First-principles data

According to DFT (PBEsol), Ca3ZnF8 (Cmmm) (-1.2% biaxial strain in the (100) plane) has an E$_{strain}$ of 2.881 meV per atom and an average in-plane stress (tensile positive) of -2.296 GPa.
At the GFN1-xTB (tight binding) level, SnC$_{5}$Si$_{2}$ (P3m1, #156) shows a stiffness matrix element C33 of 476.6 GPa and a stiffness matrix element C44 of 74.71 GPa.
According to RPBE, NiB (P6$_{3}$/mmc, #194) (biaxially strained by +3% in the (0001) plane) has an electronic density of states near the Fermi level (within about 0.2 eV) of 0.583 states/eV per atom, an avg. Fermi velocity v$_{F}$ of 3.553 10⁵ m/s, an E$_{strain}$ of 12.03 meV per atom and an average in-plane stress (tensile positive) of 7.734 GPa.
According to rSCAN, Al$_{3}$NP$_{2}$ (P3m1, #156) (same cell size and shape as Ga$_{3}$NP$_{2}$) has a calculated E$_{g}$ (direct) of 0.544 eV.
According to DFT (PBE), Bi2FeAlO6 (R3) (+2.4% uniaxial strain along [1-100]) (remark: not the ground state) has a volume per atom of 12.5 A^3/atom.
According to MACE-MPA-0 (machine-learned potential), Pb2SO5 (C2/m) (-2% uniaxial strain along [010]) has a volume per atom of 16.6 A^3/atom. In the lab, unstrained Pb2SO5 (C2/m) shows a volume of 15.61 Å³/atom (diffraction).
According to PET-MAD-S 1.6+D3(BJ) (machine-learned potential), CaCu$_{2}$O$_{2}$ (I4$_{1}$/amd, #141) (under an applied pressure of 5 GPa) has a volume per atom of 12.1 A^3/atom.
According to DFT (PBE), a sheet of HfVSSe3 has a WF of 5.45 eV.
At the DFT (PBE) level, Rb2Sn2O5 (P4/mmm) (+2.4% uniaxial strain along [100]) shows a volume per atom of 16.9 A^3/atom.
At the DFT (PBEsol) level, WC-type NbN (P$\bar{6}$m2, #187) shows a K$_{0}$ of 339 GPa. In the lab, NbN (hexagonal epsilon-NbN, P63/mmc) shows a bulk modulus of 360 GPa (powder, synchrotron XRD in diamond-anvil cell).
At the DFT (PBEsol) level, a 2D form of ordered GeS$_{0.5}$Se$_{0.5}$ (both in-plane lattice constants changed by +1%) shows a frequency of the lowest Γ-point optical mode (negative values denote imaginary frequencies) of 74.50 1/cm.
According to DFT (PBE), ordered Ga$_{0.5}$Al$_{0.5}$N (P3m1, #156) (biaxially strained by -1.6% in the (0001) plane) has a frequency of the lowest Γ-point optical mode (negative values denote imaginary frequencies) of 178.2 1/cm.
According to PET-MAD-S 1.6 (machine-learned potential), GaHfN$_{2}$F (P$\bar{6}$m2, #187) has a formation energy of -1.39 eV/atom.
According to DFT (LDA), Fe$_{3}$CoB$_{2}$ (Fmm2, #42) has a volume per atom of 8.3 A^3/atom.
At the EAM (force field) level, D022 MoAl$_{3}$ (remark: doubtful: it relaxed to a cell whose proportions differ from the given one's by over 8%) shows a K$_{0}$ of 54 GPa.
At the PBE0 level, GaS (P-6m2) (on the lattice of GaSe) shows a calculated E$_{g}$ (direct) of 2.389 eV. Experiment gives unstrained GaS (P63/mmc) a smallest direct gap of 2.79 eV (powder, diffuse reflectance).